RhMo₂Ta₃ (P4/mmm, no. 123) was studied in HSE06, where its electronic density of states near the Fermi level (within about 0.2 eV) equals 0.445 states/eV per atom.

Al₂Ni₃PdZr₂ (P3m1, no. 156) was studied in PBEsol, where its single-crystal elastic constant C33 equals 250.3 GPa, its single-crystal elastic constant C44 equals 56.83 GPa, its Hill-averaged Poisson ratio equals 0.334, its polycrystalline longitudinal elastic wave velocity v_l equals 5.789 km/s, its speed of sound (shear waves, polycrystal) equals 2.892 km/s and its Θ_D (elastic) equals 392.5 K.

IrSrAs (P6₃/mmc, no. 194) was studied in HSE06, where its wavenumber of the lowest-lying optical phonon at the Brillouin zone centre (negative if imaginary) equals 49.79 cm-1.

Ga₄AlPAs₄ (R3m, no. 160) (at p = 2 GPa) was studied in GFN1-xTB (tight binding), where its average volume per atom equals 22.5 A^3/atom.

Within PET-OMAD-S+D3(BJ) (machine-learned potential), MgGa2PbN4 (I-42m) is found to have a bulk modulus B of 148 GPa.

CuIn2 (Fm-3m) was studied in rMS-RPBEl, where its electronic density of states near the Fermi level (within about 0.4 eV) equals 0.325 states/eV per atom.

Within evGW0@PBEsol, TeS2 (C2) (+1.2% biaxial strain in the (100) plane) is found to have a calculated direct band gap of 2.003 eV.

Within r2SCAN, AlB5P5As (Pm) (remark: without LO-TO splitting) is found to have a highest phonon wavenumber at q = 0 (without LO–TO splitting) of 764 cm-1.

When ZnS (wurtzite, P63mc) is measured, the thermal conductivity is 27 W/(m K) (in the basal plane). When ZnS (zincblende, F-43m) is measured, the thermal conductivity is 0.264 W/(cm K) (273 K) and the thermal conductivity is 26.4 W/(m K) (273 K, mineral). Within r2SCAN, wurtzite zinc sulfide (P6₃mc, no. 186) is found to have a mean phonon thermal conductivity κ_ph at a temperature of 300 K of 37.03 W/m-K, a lattice thermal conductivity perpendicular to the c axis at 300 K of 37.39 W/m-K, a c-axis lattice thermal conductivity at 300 K of 36.33 W/m-K and an average κ_L at 300 K (isotopically pure) of 41.00 W/m-K.

Hg₅PbS₂Te₄ (P3m1, no. 156) was studied in N12, where its average volume per atom equals 33.6 A^3/atom.

Cs2SrCd2S4 (C2/m) was studied in SevenNet-l3i5 (machine-learned potential), where its average volume per atom equals 31.6 A^3/atom.

Within HSE06, Ga₄N₂PAs (I-42m, no. 121) is found to have a wavenumber of the lowest-lying optical phonon at the Brillouin zone centre (negative if imaginary) of 120.7 cm-1.

Within PBEsol, Pb₃Sn₃Si₂ (P3m1, no. 156) ((0001) biaxial strain, ε = +1%) is found to have an average volume per atom of 33.2 A^3/atom.

Ga₄BAs₃Sb₂ (Cm, no. 8) was studied in PBEsol, where its Voigt–Reuss–Hill shear modulus equals 44.92 GPa, its Hill-averaged Young's modulus equals 110.9 GPa, its Hill-averaged Poisson ratio equals 0.234, its Vickers hardness (empirical model) equals 6.783 GPa and its polycrystalline longitudinal elastic wave velocity v_l equals 4.829 km/s.

Within r2SCAN, SnIn₂Rh₂ (P-3m1, no. 164) ((0001) biaxial strain, ε = +1.5%) is found to have an electronic density of states near the Fermi level (within about 0.2 eV) of 0.432 states/eV per atom, an E_strain of 6.479 meV atom⁻¹ and a mean in-plane stress (negative in compression) of 3.538 GPa.

Cs3RbHFBr2 (Pm) was studied in r2SCAN, where its m_e* equals 0.71 mₑ.

Within PET-OMAD-S (machine-learned potential), Cd₃Mg₂Se₅ (R-3m, no. 166) ([1-100]–[11-20] shear strain: +3.6%) is found to have an E_strain of 2.963 meV atom⁻¹ and a shearing stress (τ) of 1.224 GPa.

Within r2SCAN+SOC, L21 AlCo₂Ta ((001) biaxial strain, ε = -1.5%) is found to have a calculated energy band gap of 0.00 eV.

Within PBEsol, HfNb2 (P-6m2) is found to have a single-crystal elastic constant C44 of -2.86 GPa, a direction-averaged ω_p of 4.989 eV, a ħω_p,ab of 5.105 eV, an ω_p ∥ c of 4.749 eV, an orientationally averaged ρλ figure of merit of 8.351 10⁻¹⁶ Ω m² and a ρ_0λ within the basal plane of 7.603 10⁻¹⁶ Ω m².

YAgSe2 (C2/m) (-0.5% biaxial strain in the (010) plane) was studied in r2SCAN, where its average volume per atom equals 26.1 A^3/atom.

AlCu₂Si₂ (P-3m1, no. 164) was studied in HISS (remark: without LO-TO splitting), where its highest phonon wavenumber at q = 0 (without LO–TO splitting) equals 305 cm-1.

MgNaSb (P4/nmm, no. 129) was studied in PBEsol, where its wavenumber of the lowest-lying optical phonon at the Brillouin zone centre (negative if imaginary) equals 75.43 cm-1, its mean phonon thermal conductivity κ_ph at a temperature of 300 K equals 2.285 W/m-K, its lattice thermal conductivity perpendicular to the c axis at 300 K equals 2.670 W/m-K, its c-axis lattice thermal conductivity at 300 K equals 1.516 W/m-K and its average κ_L at 300 K (isotopically pure) equals 2.348 W/m-K.

Within PBEsol, Sn₂Hg₃Cs₂S₈ (P-1, no. 2) is found to have a wavenumber of the lowest-lying optical phonon at the Brillouin zone centre (negative if imaginary) of 26.34 cm-1.

Experiment gives unstrained FeSi2 (orthorhombic β, Cmce) a band gap of 0.85 eV (298 K, direct). CaF2-type iron disilicide ((001) biaxial strain, ε = +3.6%) was studied in HSE06, where its calculated energy band gap equals 0.00 eV.

Within r2SCAN, NiSn4 (Fmmm) is found to have an enthalpy of formation of -0.01 eV atom⁻¹.

Hg₂CdMg₃Se₆ (C2/m, no. 12) was studied in PBEsol, where its m_e* equals 0.16 mₑ.

Experiment gives MnB2 (P6/mmm) an ordered moment of 2.6 μB (powder, for Mn, neutron diffraction). Within OFR2, manganese diboride (MnB₂) (Cmmm, no. 65) (remark: not the ground state) is found to have an electronic density of states near the Fermi level (within about 0.4 eV) of 0.332 states/eV per atom, a spin polarization near the Fermi level of 2.66 % and a maximum atom-resolved spin moment of 1.850 Bohr magnetons.

As measured, Ti2Se (Pnnm) has a volume of 16.46 Å³/atom (diffraction). Ti₂Se (P4/nmm, no. 129) was studied in HSE06, where its average volume per atom equals 18.8 A^3/atom.

AlGa3P2Sb2 (C2) (-3% biaxial strain in the (100) plane, other dimensions held) was studied in r2SCAN, where its wavenumber of the lowest-lying optical phonon at the Brillouin zone centre (negative if imaginary) equals 71.64 cm-1, its average ε_∞ equals 10.94 and its mean long-wavelength refractive index equals 3.308.

Within HSE06, FeNaSe₃ (R-3, no. 148) is found to have an enthalpy of formation of -0.44 eV atom⁻¹.

Within r2SCAN+D4, CaK₂I₂Br₂ (Cm, no. 8) (remark: doubtful) is found to have a hole conductivity effective mass (directional harmonic mean) of 1.643 mₑ.

Within LDA, In₈AuNi₃ (Pm-3m, no. 221) is found to have an enthalpy of formation of -0.20 eV atom⁻¹.